Simulation summary

thortveitite-type In2O7Si2, point defect Nb(Si), doped with 25% niobium by AM05 (remark: doubtful: the moment doesn't fit the electron count, so bands are partly filled on this k-mesh) -> net spin moment of the cell 0.640 μB, largest spin moment on one atom 0.397 μB
tetragonal Ag2Cl4Zn [I-4], point defect Se(Cl), doped with 12.5% selenium by HSE06 -> net spin moment of the cell 1 μB
rock-salt MnN [Fm-3m] by r2SCAN -> net spin moment of the cell 59.2 μB, largest spin moment on one atom 3.482 μB; vs lab value: MnN (theta-MnN, tetragonally distorted NaCl type, I4/mmm): ordered moment 3.3 μB (for Mn, 300 K, neutron powder diffraction)
tetragonal Ga4MnRh2 [P4/mmm], point defect Rh(Ga)^0, simulation box of 28 atoms by r2SCAN (remark: doubtful) -> net spin moment of the cell 1.067 μB